According to r2SCAN+rVV10, Ni26Bi15S16 (space group Pm) has an atomic volume of 17.6 Å³/atom.
According to DFT (r2SCAN), the (001) surface plane of monoclinic VGd4O4Se3 (space group P2/m) has a γ_surf of 0.80 J m-2.
At the hybrid DFT (HSE06) level, tetragonal GaMg14LiS16 (space group I4/mmm) shows an atomic volume of 17.4 Å³/atom.
At the DFT (r2SCAN) level, the (131) surface plane of orthorhombic ZnHf4N2 (space group Cmcm) shows a γ_surf of 2.14 J m-2.
At the DFT (r2SCAN) level, DyTaO4 (space group C2/c) shows an elastic shear modulus of 79 GPa and an E-modulus of 205 GPa. Experiment gives DyTaO4 (phase not stated) a Young's modulus of 135.45 GPa.
According to mBJ, tetragonal Hf2KN3 (space group I4/mmm) has a calculated E_g^dir − E_g (mBJ) of 0.00 eV.
At the hybrid DFT (HSE06) level, orthorhombic Mo3TeS5 (space group Cmc21) shows a calculated VBM–CBM gap of 1.28 eV.
According to DFT (r2SCAN), CaTe (space group P63/mmc) has a mass per unit volume of 3.49 g/cm^3, an E_hull (compound itself excluded from the hull) of 142 meV per atom and a crystal binding energy relative to isolated atoms of 3.96 eV per atom. Experimentally, CaTe (B1, Fm-3m) has a density of 4.33 g/cm³. Experimentally, CaTe (Fm-3m) has a cohesive energy of 662 kJ/mol (heats of formation).
At the DFT (r2SCAN) level, Cu13Be3Ge2 (space group P-6m2) shows a formation energy of 0.02 eV per atom.
At the DFT (r2SCAN) level, hexagonal BAs (space group P63mc) shows a magnetic moment of 0.00 μB per atom.
At the r2SCAN+rVV10 level, rhombohedral Na2SbAsO6 (space group R3) shows a bulk modulus of 98 GPa.
According to r2SCAN+rVV10, the (001) surface plane of monoclinic Cd7Zn2OHSe2S6Cl (space group P21/m) has an ionization potential (semilocal DFT) of 7.01 eV and an electron affinity E_ea calculated with a semilocal XC functional of 5.37 eV.
At the DFT (r2SCAN) level, Si39C41 (space group Pm) shows a magnetic moment of 0.00 μB per atom.
According to r2SCAN+rVV10, monoclinic PdHgO2 (space group C2/m) has an elastic shear modulus of 23 GPa and an E-modulus of 64 GPa.
At the DFT (r2SCAN) level, trigonal Nb5N6 (space group P3112) shows a mass per unit volume of 7.41 g/cm^3, an E_hull (compound itself excluded from the hull) of 74 meV per atom, a crystal binding energy relative to isolated atoms of 6.75 eV per atom and a N(E_F) of 0.35 per eV per atom.
According to hybrid DFT (HSE06), layered MnLi2O3 has a calculated VBM–CBM gap of 4.13 eV. As measured, it has a band gap of 2.17 eV (powder, diffuse reflectance).
At the DFT (r2SCAN) level, LiHgAl3Si3O12 (space group P-1) shows a bulk modulus of 117 GPa.
According to DFT (r2SCAN), the (0001) surface plane of rhombohedral Pt2Pd2Co (space group R-3m) has a γ_surf of 1.32 J m-2.
According to DFT (r2SCAN), the (01-11) surface plane of trigonal Be27PoS26 (space group P3m1) has a γ_surf of 0.79 J m-2.
At the DFT (r2SCAN) level, CoGaAl2O6 (space group Pc) shows a magnetic moment of 0.00 μB per atom.
According to DFT (r2SCAN), the (001) surface plane of monoclinic Ti7Mg2O15 (space group P21/m) (remark: on (001), next to O and Ti) has an activation barrier E_a for H2(ads) dissociation calculated with the r2SCAN functional of 0.87 eV, a r2SCAN activation energy for H2 dissociation from the gas phase of 0.75 eV and an E_TS for H2 dissociation in r2SCAN of 0.75 eV.
According to DFT (r2SCAN), tetragonal V2LaCP2 (space group P4/mmm) has an elastic shear modulus of 114 GPa and an E-modulus of 273 GPa.
At the HSE06+D3 level, rhombohedral RbGeP (space group R3m) shows a magnetic moment of 0.00 μB per atom.
According to DFT (r2SCAN), a neutral O vacancy defect (VO) in orthorhombic IrRu7O16 (space group Immm) (O-rich regime) has a formation energy of 3.95 eV.